First-principles data

When Ni<sub>2</sub>PdCo<sub>3</sub> (101) (space group P4/mmm, no. 123) (7.3 Å thick film) is calculated with r²SCAN, the density of states within about 0.2 eV of the Fermi level is 0.904 states/eV per atom, the spin polarisation near the Fermi level is -67.74 % and the largest spin moment on one atom is 2.072 μB.
We ran LDA on neutral palladium on the aluminum site in Al<sub>2</sub>Pd<sub>5</sub> (space group P-1, no. 2) (28-atom supercell, Al-rich conditions) (remark: doubtful: it includes the strain energy of another functional's geometry) and found that its defect formation energy is 2.98 eV.
When WTa<sub>2</sub>S<sub>5</sub>Se (space group Cm, no. 8) is calculated with r2SCAN+D3(BJ), the density of states within about 0.4 eV of the Fermi level is 0.521 states/eV per atom.
We ran r²SCAN on GaInCu<sub>6</sub>Au<sub>8</sub> (space group Cmmm, no. 65) (remark: doubtful: the cell and its end members may not have kept one structure) and found that its energy of mixing from Au4Cu3In and Au4Cu3Ga in the I4/mmm structure is -1.861 meV/atom.
When the neutral tungsten vacancy (next to 1 Mo, 3 Nb and 4 W) in Mo<sub>2</sub>W<sub>3</sub>Nb<sub>2</sub> (space group R-3m, no. 166) (28 atoms per supercell) is calculated with LDA, the density of states within about 0.4 eV of the Fermi level is 0.616 states/eV per atom.
We ran r2SCAN+SOC on substitutional bismuth on the tin site (site 1 of 3) in Sn<sub>4</sub>AgIr<sub>3</sub>Ba<sub>2</sub> (space group C222, no. 21) (sublattice concentration 1/12) (remark: doubtful: it includes the strain energy of another functional's geometry) and found that its substitution energy is 0.58 eV.
We ran GGA-PBEsol on ordered Mg<sub>0.25</sub>Cd<sub>0.75</sub>Te (010) (space group Cm, no. 8) (11.5 Å thick film) and found that its electron affinity is 3.76 eV.
When substitutional manganese on the arsenic site (4-fold site) in Cd<sub>2</sub>GeAs<sub>4</sub> (space group Pnma, no. 62) (sublattice concentration 1/16) is calculated with r²SCAN (remark: doubtful: the moment doesn't fit the electron count, so bands are partly filled on this k-mesh), the net spin moment of the cell is 4.444 μB and the largest spin moment on one atom is 4.093 μB.
We ran GGA-PBEsol on Ti3Co2Al3 (space group P-62m) and found that its lowest optical phonon at the zone centre (negative if imaginary) is 161.8 cm⁻¹.
We ran GGA-PBEsol on Co2NiAl (space group R3m) and found that its net moment is 0.74 μB per atom.
When Sn<sub>3</sub>Au<sub>2</sub> (10-11) (space group R-3c, no. 167) (11.7 Å thick film) is calculated with r2SCAN-L, the computed band gap is 0.00 eV.
When a neutral P vacancy (site 1 of 2) in ZrP (space group R3m) (28-atom cell, P-rich) is calculated with HSE06 (remark: doubtful: it includes the strain energy of another functional's geometry), the defect formation energy is 3.96 eV.
When a substitutional rhodium atom (11-fold site) in titanium (space group P6/mmm, no. 191) (sublattice concentration 1/36) is calculated with vdW-DF3-opt2 (remark: doubtful: it includes the strain energy of another functional's geometry), the substitution energy is -1.17 eV.
When a two-dimensional (2D) nanosheet of HfSnSe<sub>3</sub> (space group P2<sub>1</sub>/m, no. 11) (1L) is calculated with r²SCAN (remark: doubtful: it includes the strain energy of another functional's geometry), the energy of formation is -1.03 eV per atom.
We ran HSE06 on aluminum monoxycarbide (110) (space group I-42d, no. 122) (4.7 Å thick film) and found that its computed band gap is 1.33 eV.
When IrScY (010) (space group Pnma, no. 62) (12.7 Å thick film) is calculated with HISS, the computed band gap is 0.00 eV.
We ran r2SCAN+rVV10 on B substituting for C (site 4 of 4) in Ti4Ta3NbC8 (space group P-1) (1 in 16) (remark: doubtful: it includes the strain energy of another functional's geometry) and found that its substitution energy is 0.60 eV.
When substitutional silicon on the germanium site in AlCo<sub>2</sub>Ge (space group P4/mmm, no. 123) (sublattice concentration 1/8) is calculated with OFR2 (remark: doubtful: it includes the strain energy of another functional's geometry), the substitution energy is -0.85 eV.
We ran r²SCAN on Fe<sub>4</sub>Mn<sub>3</sub> (11-20) (space group R3m, no. 160) (4.9 Å thick film) (remark: not the ground state) and found that its computed band gap is 0.00 eV.
We ran r²SCAN on Pt<sub>2</sub>Fe<sub>2</sub>Zr<sub>4</sub>Sb<sub>3</sub>As (space group C2, no. 5) and found that its energy of mixing from Zr2FePtSb2 and Zr2FePtAs2 in the I-42d structure is 15.19 meV/atom.
We ran GGA-PBEsol on Al<sub>2</sub>Ga<sub>3</sub>In<sub>3</sub>P<sub>2</sub>As<sub>6</sub> (space group C2, no. 5) and found that its volume is 24.0 Å³ per atom.
When substitutional aluminum on the zinc site (site 4 of 5) in zinc oxide (space group P3m1, no. 156) (sublattice concentration 1/15) is calculated with r2SCAN+D3(BJ)-ATM, the substitution energy is -2.71 eV.
We ran SCAN+rVV10 on Au<sub>3</sub>Pt (space group P-6m2, no. 187) and found that its density of states within about 0.2 eV of the Fermi level is 0.357 states/eV per atom and its mean Fermi velocity is 9.614 10⁵ m/s.
When the (010) surface of BaScAuS3 (space group P21/m) (9.8 Å film) is calculated with HSE06, the computed band gap is 1.99 eV.
We ran MS1 on a neutral Sn-on-Ta antisite in TaFe2Sn (space group Fm-3m) (32-atom cell) (remark: not the ground state; doubtful: the cells may be in different spin or electronic states, so their differences needn't come from the stated change) and found that its density of states within about 0.4 eV of the Fermi level is 0.727 states/eV per atom, its spin polarisation near the Fermi level is -24.08 %, its net spin moment of the cell is 21.22 μB and its largest spin moment on one atom is 1.800 μB.
We ran PBEsol+DMFT on substitutional tellurium on the vanadium site in 1T-vanadium disulfide (space group P-3m1, no. 164) (dopant: Te, 11.1%) and found that its largest lasting moment of a d shell in the paramagnet is 0.540 μB and its largest instantaneous moment of a d shell is 1.876 μB.
When Ag<sub>3</sub>Pt<sub>2</sub> (10-11) (space group R-3m, no. 166) (7.2 Å thick film) is calculated with HSE06, the computed band gap is 0.00 eV.
We ran PET-MAD-S 1.6 (machine-learned potential) on MgSrGe<sub>3</sub> (001) (space group Cmcm, no. 63) (8.1 Å thick film) and found that its surface energy is 0.73 J/m².
When Ru<sub>2</sub>Ca<sub>2</sub>BC (space group P4mm, no. 99) is calculated with LDA, the computed band gap is 0.00 eV.
We ran optB88-vdW on RuLaBa<sub>2</sub>O<sub>6</sub> (space group R-3, no. 148) (remark: not the ground state) and found that its largest spin moment on one atom is 1.967 μB. When RuLaBa2O6 (P-1) is measured, the ordered moment is 1.96 μB (powder, for Ru, neutron diffraction).
We ran HSE06 on hafnium germanate (100) (space group P-42<sub>1</sub>m, no. 113) (11.6 Å thick film) and found that its electron affinity is 3.73 eV.
When LuLiTe<sub>2</sub> (space group R-3m, no. 166) is calculated with LDA, the computed band gap is 0.90 eV.